Simulation summary

## rhombohedral C<sub>6</sub>H<sub>18</sub>Cr<sub>2</sub>N<sub>12</sub> (R-3), +1.6% uniaxial strain along [1-100], other dimensions held
r2SCAN+rVV10 results
effective mass of electrons: 3.88 m_e

## RuRh (P-3m1), +2% uniaxial strain along [11-20]
r²SCAN results
strain averaged over the two transverse directions: -0.510 %

## monoclinic Al<sub>3</sub>In<sub>2</sub>N<sub>5</sub> (C2/m), -1% biaxial strain in the (001) plane
r²SCAN results
atomic volume: 10.0 Å^3/atom

## monoclinic Ni<sub>3</sub>Si<sub>4</sub> (C2/m), +2.4% biaxial strain in the (010) plane
r²SCAN results
atomic volume: 12.8 Å^3/atom

## orthorhombic GeHf<sub>2</sub>Si<sub>2</sub>Ta (Cmmm)
PET-MAD-S 1.6 (machine-learned potential) results
atomic volume: 17.1 Å^3/atom

## rhombohedral GaIn3AlN5 (R3m), -0.75% uniaxial strain parallel to [11-20]
GGA-PBEsol results
energy difference ΔE with respect to the unstrained lattice: 0.433 meV atom⁻¹
axial stress under uniaxial loading (tensile positive): -1.364 GPa

## orthorhombic Ag<sub>4</sub>Au<sub>3</sub>Sr<sub>2</sub> (Fmmm), +0.75% uniaxial strain along [001]
r²SCAN results
atomic volume: 21.8 Å^3/atom

## triclinic Ag<sub>3</sub>AuCd<sub>2</sub>O<sub>8</sub> (P-1)
GW (G0W0@HSE06) results
theoretical E<sub>gap</sub>: 2.58 eV

## DyPd2Pb (Fm-3m)
GGA-PBEsol results
atomic volume: 19.5 Å^3/atom

## orthorhombic HfO<sub>8</sub>Ti<sub>2</sub>V (C222)
r²SCAN results
unit-cell parameter a: 5.425 Å
b: 9.700 Å
length of lattice vector c: 5.428 Å
mass density: 5.270 g/cm^3
mean distance to the closest neighbouring atom: 1.947 Å

## tetragonal AgMg<sub>5</sub>Rh (P4/mmm)
PET-OMAD-S (machine-learned potential) results
heat of formation: -0.20 eV/atom

## hexagonal InPtZr (P-62m)
GGA-PBEsol results
atomic volume: 19.1 Å^3/atom

## Hf3AlP (Cmcm)
HSE results
electronic DOS in a window of about ±0.2 eV centered on the Fermi energy: 0.507 states/eV per atom

## MnRh (Pmma)
PBEsol+SOC results
remark: not the ground state; doubtful
electronic DOS in a window of about ±0.2 eV centered on the Fermi energy: 0.985 states/eV per atom

## triclinic Cl<sub>8</sub>KNa<sub>2</sub>Pb<sub>2</sub> (P-1)
GGA-PBEsol results
theoretical E<sub>gap</sub>: 0.00 eV

## trigonal CdGeO<sub>6</sub>Te (P-31m)
GGA-PBEsol results
atomic volume: 12.8 Å^3/atom

## CoAl8 (I4/mmm)
PET-OMat-S (machine-learned potential) results
lowest Γ-point phonon frequency excluding acoustic modes (imaginary reported as negative): 86.03 cm⁻¹

## orthorhombic B<sub>4</sub>V<sub>3</sub> (Immm)
r²SCAN results
theoretical E<sub>gap</sub>: 0.00 eV

## D019 Fe<sub>3</sub>Ge
PBEsol+DMFT results
largest long-lived d-shell local moment in the paramagnetic state: 1.586 Bohr magnetons
largest instantaneous d-electron local moment: 2.244 Bohr magnetons
effective mass enhancement: 4.026

## orthorhombic N (C222<sub>1</sub>), at 2 GPa
r2SCAN+D4 results
theoretical lowest direct bandgap: 7.708 eV
observed: N2 (Pa-3): optical gap = 8.5 eV (film, 6 K, VUV absorption)

## InGaAl2Sb4 (P222)
r²SCAN results
maximum first-shell Al–neighbour separation r<sub>max</sub>: 3.185 Å

## SrTiV2O8 (P-3m1), +2.4% biaxial strain in the (11-20) plane
PET-OMat-S (machine-learned potential) results
atomic volume: 15.7 Å^3/atom

## tetragonal Mo<sub>3</sub>Ta<sub>5</sub> (P4/mmm)
PBEsol+DMFT results
largest long-lived d-shell local moment in the paramagnetic state: 0.085 Bohr magnetons
largest instantaneous d-electron local moment: 1.718 Bohr magnetons
effective mass enhancement: 1.049

## Ni12AlSb3 (P4/mmm)
SevenNet-0 (machine-learned potential) results
elastic stiffness constant C<sub>44</sub>: 56.14 GPa
VRH Poisson's ratio: 0.370
v<sub>L</sub> (polycrystal): 5.138 km s⁻¹
polycrystalline transverse sound velocity: 2.331 km s⁻¹
elastic-constant Debye temperature T<sub>D</sub>: 337.1 K

## cubic Nb<sub>3</sub>Sn, +0.8% uniaxial strain along [001]
HSE results
theoretical E<sub>gap</sub>: 0.00 eV
observed: unstrained Nb3Sn (A15, Pm-3n): band gap = 0 eV (a metal, no gap)

## hexagonal GeNaP (P6<sub>3</sub>mc)
r²SCAN results
direction-averaged hole mass m<sub>h</sub> (harmonic mean): 0.440 m_e

## triclinic Al<sub>3</sub>AsTe<sub>4</sub>Zn (P1)
r²SCAN results
atomic volume: 29.1 Å^3/atom

## tetragonal NSc<sub>4</sub>Si<sub>2</sub> (I4/mmm)
HSE results
electronic DOS in a window of about ±0.2 eV centered on the Fermi energy: 0.628 states/eV per atom

## CaPdO3 (P63/mmc), at 12 GPa
mBJ results
effective mass of electrons: 1.09 m_e

## triclinic O<sub>6</sub>SbSrV (P-1), P-1 order with 67% unlike pairs
HSE results
50th-percentile optical transition energy: 8.048 eV

## zinc-blende SiSn
PBEsol+SOC results
theoretical E<sub>gap</sub>: 0.34 eV

## monoclinic CaO<sub>8</sub>P<sub>2</sub>Ti (C2/m), +3.6% biaxial strain in the (100) plane
GGA-PBEsol results
atomic volume: 12.8 Å^3/atom